First-principles data

Formula	Space group	System	Theory	Remark	Result	lab value
4H-silicon carbide	P63mc, No. 186	-0.75% equibiaxial strain in (0001)	Vashishta (force field)	-	atomic volume 10.2 Å³ per atom	unstrained SiC (R3m): volume = 10.33 Å³/atom (diffraction)
ordered Mg0.5Zn0.5O	P4/mmm, No. 123	+0.75% equibiaxial strain in (001)	DFT-PBEsol	-	(001) out-of-plane strain -0.638 %	-
Pb6SeTe5	P-3m1, No. 164	ε_[11-20] = -1%, uniaxial	DFT-r2SCAN	-	E_strain 0.538 meV/atom; longitudinal stress in uniaxial tension (+) or compression (−) -0.503 GPa	-
HfZrSi2O8	I-4m2, No. 119	-	DFT-PBE	without LO-TO splitting	ω_max(Γ) 980 cm-1	HfZrSi2O8 (alloy, I41/amd): highest zone-centre phonon = 1014 cm⁻¹ (Raman spectroscopy)